{"compound": "cubic Zn3BeS4", "space_group": "P-43m", "system": "point defect Ga(Zn), 1 of 12 replaced", "method": "DFT-r2SCAN", "unit-cell parameter a [Å]": 5.285, "average distance from the impurity site to the 4 nearest atoms [Å]": 2.466, "relative change in volume per atom [%]": 1.487}
{"compound": "trigonal Ge2As2Te5", "space_group": "P-3m1", "method": "r²SCAN+rVV10", "unit-cell parameter a [Å]": 4.112, "c-axis length [Å]": 16.89, "measured": "a = 4.084, c = 17.01 Å (trigonal)"}
{"compound": "monoclinic Al4In4As3Sb5", "space_group": "Cm", "method": "DFT-r2SCAN", "unit-cell parameter a [Å]": 12.35, "b-axis lattice constant [Å]": 8.751, "c-axis length [Å]": 8.740}
{"compound": "YHfPt4Ga2", "space_group": "P-6m2", "method": "DFT-r2SCAN", "unit-cell parameter a [Å]": 4.304, "c-axis length [Å]": 8.909, "calculated density [g cm⁻³]": 13.79, "average nearest-neighbor distance [Å]": 2.664, "minimum atomic pair distance r_min [Å]": 2.568}
{"compound": "cubic Cu4HfMg", "space_group": "F-43m", "system": "point defect Pt(Cu), 1 of 16 replaced", "method": "DFT-r2SCAN", "unit-cell parameter a [Å]": 7.004, "average distance from the impurity site to the 6 nearest atoms [Å]": 2.557, "relative change in volume per atom [%]": 1.321}
{"compound": "monoclinic Ba3Si2As4", "space_group": "C2/c", "system": "point defect Pb(As) (next to 2 Si), 1 of 16 replaced", "method": "DFT-HSE06", "unit-cell parameter a [Å]": 9.629, "b-axis lattice constant [Å]": 17.68, "c-axis length [Å]": 7.830, "average distance from the impurity site to the 2 nearest atoms [Å]": 2.689, "relative change in volume per atom [%]": 1.341}
{"compound": "wurtzite GaAs", "space_group": "P63mc", "system": "point defect Hf(Ga), doped with 4.17% hafnium", "method": "DFT-r2SCAN", "unit-cell parameter a [Å]": 4.024, "c-axis length [Å]": 6.597, "average distance from the impurity site to the 4 nearest atoms [Å]": 2.579, "relative change in volume per atom [%]": 1.664}
{"compound": "Mg2PN3", "space_group": "Cmc21", "system": "Ga substituting for P, 1 in 6", "method": "DFT-r2SCAN", "unit-cell parameter a [Å]": 9.802, "b-axis lattice constant [Å]": 5.695, "c-axis length [Å]": 4.765, "average distance from the impurity site to the 4 nearest atoms [Å]": 1.891, "relative change in volume per atom [%]": 2.790}
{"compound": "tetragonal K2Ca2SbBi", "space_group": "P4mm", "system": "point defect Te(Bi), 1 of 4 replaced", "method": "DFT-r2SCAN", "unit-cell parameter a [Å]": 5.323, "c-axis length [Å]": 8.428, "average distance from the impurity site to the 9 nearest atoms [Å]": 3.680, "relative change in volume per atom [%]": -0.379}
{"compound": "monoclinic Mo4S3Se2Te3", "space_group": "Pm", "system": "point defect Br(Se) (site 2 of 2), 1 of 4 replaced", "method": "r²SCAN+rVV10", "unit-cell parameter a [Å]": 5.789, "b-axis lattice constant [Å]": 3.344, "c-axis length [Å]": 13.50, "average distance from the impurity site to the 3 nearest atoms [Å]": 2.623, "relative change in volume per atom [%]": 0.354}
{"compound": "tetragonal GaNi6W", "space_group": "P4/mmm", "system": "point defect Al(Ga), 1 of 4 replaced", "method": "DFT-r2SCAN", "unit-cell parameter a [Å]": 3.569, "c-axis length [Å]": 7.111, "average distance from the impurity site to the 12 nearest atoms [Å]": 2.521, "relative change in volume per atom [%]": -0.090}
{"compound": "trigonal AlSiP", "space_group": "P3m1", "system": "point defect Ga(Al) (next to 3 P and 1 Si), 1 of 18 replaced", "method": "DFT-r2SCAN", "unit-cell parameter a [Å]": 3.863, "c-axis length [Å]": 9.527, "average distance from the impurity site to the 4 nearest atoms [Å]": 2.395, "relative change in volume per atom [%]": -0.094}
{"compound": "hexagonal Al3FeY3Si2", "space_group": "P-62m", "system": "point defect Ga(Si), 1 of 6 replaced", "method": "DFT-r2SCAN", "unit-cell parameter a [Å]": 6.860, "c-axis length [Å]": 4.198, "average distance from the impurity site to the 9 nearest atoms [Å]": 2.882, "relative change in volume per atom [%]": 0.365}
{"compound": "rhombohedral Al5Ga3Sb8", "space_group": "R3m", "system": "point defect Si(Ga) (site 2 of 3), doped with 11.1% silicon", "method": "DFT-r2SCAN", "unit-cell parameter a [Å]": 4.368, "c-axis length [Å]": 85.15, "average distance from the impurity site to the 4 nearest atoms [Å]": 2.645, "relative change in volume per atom [%]": 0.270}
{"compound": "In6AsSb5", "space_group": "P-1", "system": "S substituting for Sb (site 3 of 3), 1 in 10", "method": "DFT-r2SCAN", "unit-cell parameter a [Å]": 4.200, "b-axis lattice constant [Å]": 7.278, "c-axis length [Å]": 11.38, "average distance from the impurity site to the 6 nearest atoms [Å]": 2.896, "relative change in volume per atom [%]": -1.762}
{"compound": "tetragonal Ti2Zr2GeSi", "space_group": "P4mm", "system": "point defect In(Si), 1 of 4 replaced", "method": "DFT-r2SCAN", "unit-cell parameter a [Å]": 3.845, "c-axis length [Å]": 7.427, "average distance from the impurity site to the 9 nearest atoms [Å]": 2.855, "relative change in volume per atom [%]": 2.360}
{"compound": "tetragonal Cs3GeF7", "space_group": "P4/mbm", "system": "point defect K(Cs) (10-fold site), doped with 8.33% potassium", "method": "DFT-HSE06", "unit-cell parameter a [Å]": 8.479, "c-axis length [Å]": 6.220, "average distance from the impurity site to the 10 nearest atoms [Å]": 3.062, "relative change in volume per atom [%]": -1.771}
{"compound": "TaV2W2Si10", "space_group": "I4/mmm", "system": "Ge substituting for Si (next to 5 Si, 4 V and 1 W), 5% Ge", "method": "DFT-r2SCAN", "unit-cell parameter a [Å]": 3.193, "c-axis length [Å]": 39.39, "average distance from the impurity site to the 10 nearest atoms [Å]": 2.609, "relative change in volume per atom [%]": 0.663}
{"compound": "Zr2MoCu", "space_group": "Fm-3m", "system": "V substituting for Mo, 1 in 8", "method": "DFT-r2SCAN", "unit-cell parameter a [Å]": 6.601, "average distance from the impurity site to the 8 nearest atoms [Å]": 2.904, "relative change in volume per atom [%]": 0.226}
{"compound": "HfTi2Pt4Sb4", "space_group": "I-42m", "method": "DFT-r2SCAN", "unit-cell parameter a [Å]": 6.268, "c-axis length [Å]": 12.27}
{"compound": "cubic W2NbTa", "space_group": "F-43m", "system": "point defect Zr(Ta), doped with 25% zirconium", "method": "DFT-r2SCAN", "unit-cell parameter a [Å]": 6.469, "average distance from the impurity site to the 8 nearest atoms [Å]": 2.822, "relative change in volume per atom [%]": 1.032}
{"compound": "davemaoite (CaSiO3)", "space_group": "Pm-3m", "system": "point defect Na(Ca), 1 of 8 replaced", "method": "DFT-r2SCAN", "unit-cell parameter a [Å]": 3.566, "average distance from the impurity site to the 12 nearest atoms [Å]": 2.544, "relative change in volume per atom [%]": -0.447}
{"compound": "Mo2GaC", "space_group": "R3m", "system": "F substituting for C, 1 in 7", "method": "DFT-r2SCAN", "unit-cell parameter a [Å]": 3.050, "c-axis length [Å]": 19.84, "average distance from the impurity site to the 6 nearest atoms [Å]": 2.293, "relative change in volume per atom [%]": 1.350}
{"compound": "tetragonal Pd2SrGe2", "space_group": "I4/mmm", "method": "DFT-r2SCAN", "unit-cell parameter a [Å]": 4.402, "c-axis length [Å]": 10.28, "calculated density [g cm⁻³]": 7.432, "average nearest-neighbor distance [Å]": 2.697, "minimum atomic pair distance r_min [Å]": 2.525, "measured": "a = 4.42, c = 10.104 Å (powder XRD)"}
{"compound": "LiAg3Br4", "space_group": "I-42m", "system": "Pb substituting for Li, 1 in 4", "method": "DFT-r2SCAN", "unit-cell parameter a [Å]": 5.955, "c-axis length [Å]": 13.17, "average distance from the impurity site to the 4 nearest atoms [Å]": 3.003, "relative change in volume per atom [%]": 1.149}
{"compound": "rhombohedral Cu2RhBa2", "space_group": "R-3m", "system": "point defect Fe(Cu), 1 of 14 replaced", "method": "DFT-r2SCAN", "unit-cell parameter a [Å]": 4.334, "c-axis length [Å]": 28.25, "average distance from the impurity site to the 10 nearest atoms [Å]": 2.834, "relative change in volume per atom [%]": -0.581}
{"compound": "La2GaAl5", "space_group": "Amm2", "system": "Si substituting for Ga, 1 in 4", "method": "DFT-r2SCAN", "unit-cell parameter a [Å]": 4.558, "b-axis lattice constant [Å]": 6.671, "c-axis length [Å]": 11.64, "average distance from the impurity site to the 6 nearest atoms [Å]": 2.713, "relative change in volume per atom [%]": -0.596}
{"compound": "rhombohedral Al2Ga3N3As2", "space_group": "R3m", "method": "DFT-r2SCAN", "unit-cell parameter a [Å]": 3.468, "c-axis length [Å]": 43.66}
{"compound": "tetragonal Co4TaSc3", "space_group": "P4/mmm", "system": "point defect Fe(Co) (8-fold site), 1 of 16 replaced", "method": "DFT-PBEsol", "unit-cell parameter a [Å]": 3.065, "c-axis length [Å]": 12.36, "average distance from the impurity site to the 8 nearest atoms [Å]": 2.649, "relative change in volume per atom [%]": -0.212}
{"compound": "trigonal Mo3W2Ta4", "space_group": "P-3m1", "system": "point defect Hf(Ta) (next to 7 Mo, 4 Ta and 3 W), doped with 6.25% hafnium", "method": "DFT-r2SCAN", "unit-cell parameter a [Å]": 4.547, "c-axis length [Å]": 8.374, "average distance from the impurity site to the 14 nearest atoms [Å]": 2.987, "relative change in volume per atom [%]": 0.423}
{"compound": "L12 ScGa3", "space_group": "Pm-3m", "method": "DFT-r2SCAN", "unit-cell parameter a [Å]": 4.078, "measured": "a = 4.092 Å (cubic AuCu3-type, powder X-ray diffraction)"}
{"compound": "monoclinic PtSn2Se6", "space_group": "C2/m", "system": "point defect P(Se) (next to 1 Pt and 2 Sn), 1 of 18 replaced", "method": "r²SCAN+rVV10", "unit-cell parameter a [Å]": 13.27, "b-axis lattice constant [Å]": 3.816, "c-axis length [Å]": 8.647, "average distance from the impurity site to the 3 nearest atoms [Å]": 2.513, "relative change in volume per atom [%]": -3.323}